HSE06 gives orthorhombic neodymium manganite (No. 62) an atomic volume of 12.0 A^3/atom. Experiment gives it a volume of 11.90 Å³/atom (diffraction).
r2SCAN predicts that triclinic Ga₇AgSi₈O₂₈ (No. 1) has an atomic volume of 11.1 A^3/atom.
HSEsol gives Mg24Zn8Te31S (R3m) an atomic volume of 31.5 A^3/atom.
PBEsol gives orthorhombic FeMnZr (No. 38) an atomic volume of 13.7 A^3/atom.